{"compound": "CuInSnTe4", "space_group": "I-4", "method": "PBEsol", "mean atomic volume [Å^3/atom]": 31}
{"compound": "AgYIn2I6", "space_group": "R3", "system": "in the unit cell of KYIn2I6", "method": "r²SCAN", "CBM effective mass [m0]": 2.16}
{"compound": "Sc5PdSi4", "space_group": "P4/mmm", "method": "PBEsol", "remark": "doubtful: the cell's symmetry or starting geometry may have kept it from a lower structure", "a-axis lattice constant [Å]": 3.461, "length of lattice vector c [Å]": 14.48}
{"compound": "Fe2Co9Cu", "space_group": "P4/mmm", "method": "LDA", "total magnetic moment per atom [μ_B/atom]": 1.5}
{"compound": "A15 V3Si", "space_group": "Pm-3n", "system": "+1.5% uniaxial strain along [111], other dimensions held", "method": "LDA", "electronic DOS in a window of about ±0.2 eV centered on the Fermi energy [states/eV per atom]": 1.533}
{"compound": "Sn3C4Si3", "space_group": "Imm2", "method": "r²SCAN", "E_f [eV atom⁻¹]": 1.0}
{"compound": "Au2CuPbTe4", "space_group": "I-42m", "method": "PET-OMat-S (machine-learned potential)", "mean atomic volume [Å^3/atom]": 32}
{"compound": "TlGaTe2", "space_group": "I4/mcm", "method": "HSEsol", "calculated band gap [eV]": 0.6, "experiment": "band gap = 0.84 eV (thermal gap from electrical transport)"}
{"compound": "CdCu7O8", "space_group": "P3m1", "system": "-1.5% biaxial strain in the (0001) plane", "method": "r²SCAN", "a-axis lattice constant [Å]": 3.116, "length of lattice vector c [Å]": 21.99, "crystallographic density Dx [g cm⁻³]": 6.152, "mean nearest-neighbour (NN) spacing [Å]": 1.926, "shortest center-to-vertex distance in the Cd coordination polyhedron [Å]": 2.163, "distance from cadmium to the furthest atom in its first coordination sphere [Å]": 2.178}
{"compound": "Mg3Zn3S2Se4", "space_group": "P3m1", "system": "at 1 GPa", "method": "PBEsol", "CBM effective mass [m0]": 0.15}
{"compound": "Na2HI", "space_group": "P4/mmm", "method": "PET-MAD-S 1.6+D3(BJ) (machine-learned potential)", "remark": "without LO-TO splitting", "top zone-centre optical mode [cm^-1]": 366}
{"compound": "BaLaNO", "space_group": "Pca21", "method": "HSE06", "calculated band gap [eV]": 2.0}
{"compound": "Ga4PAsSb2", "space_group": "Amm2", "method": "r²SCAN", "CBM effective mass [m0]": 0.05}
{"compound": "rhombohedral CuScO2", "method": "r2SCAN+D3(BJ)", "remark": "doubtful", "harmonic average of the effective mass of holes over crystal directions [m0]": 0.952}
{"compound": "Ta2MoO8", "space_group": "Cmm2", "system": "applied [010]–[001] shear of +6.75%", "method": "PBEsol", "remark": "doubtful: the cells may differ in a second way, such as a distortion that only some of them made, so their differences needn't come from the stated change", "CBM effective mass [m0]": 0.67}
{"compound": "CsCl-type RhFe", "method": "r2SCAN+SOC", "electronic DOS in a window of about ±0.2 eV centered on the Fermi energy [states/eV per atom]": 0.860, "maximum spin magnetic moment on a single atom [μB]": 3.382, "maximum on-site orbital magnetic moment (absolute value) [μB]": 0.064, "experiment": "ordered moment = 3 μB (CsCl structure, for Fe, neutron scattering)"}
{"compound": "CH3Br", "space_group": "Cmc2_1", "method": "r2SCAN+D3(BJ)", "E_f [eV atom⁻¹]": -0.3}
{"compound": "C6H2F4O2", "space_group": "P2_1/c", "method": "MS1", "remark": "doubtful", "harmonic average of the effective mass of holes over crystal directions [m0]": 7.968}
{"compound": "Ti3Nb3Pb2", "space_group": "R32", "system": "in the unit cell of Ti3Nb3Pt2", "method": "LDA", "electronic DOS in a window of about ±0.2 eV centered on the Fermi energy [states/eV per atom]": 1.458}
{"compound": "Fe2AlB2", "space_group": "Cmmm", "system": "spins up-up-down", "method": "r²SCAN", "remark": "doubtful", "ΔE vs. the FM-start solution [meV per Fe atom]": 137.4}
{"compound": "Pb2SiO4", "space_group": "Pnma", "system": "under 5 GPa", "method": "HSE06", "calculated minimum direct band gap [eV]": 4.263}
{"compound": "NiCu6", "space_group": "C2/m", "system": "+1.5% uniaxial strain along [010], other dimensions held", "method": "r2SCAN+rVV10", "electronic DOS in a window of about ±0.2 eV centered on the Fermi energy [states/eV per atom]": 0.413, "energy difference ΔE with respect to the unstrained lattice [meV per atom]": 2.119, "longitudinal stress in uniaxial tension (+) or compression (−) [GPa]": 3.928}
{"compound": "Ti3Pd5", "space_group": "P4/mmm", "system": "under 5 GPa", "method": "r2SCAN+SOC", "electronic DOS in a window of about ±0.2 eV centered on the Fermi energy [states/eV per atom]": 0.614}
{"compound": "Cu4GeTe5", "space_group": "R-3m", "method": "PBEsol", "mean atomic volume [Å^3/atom]": 21}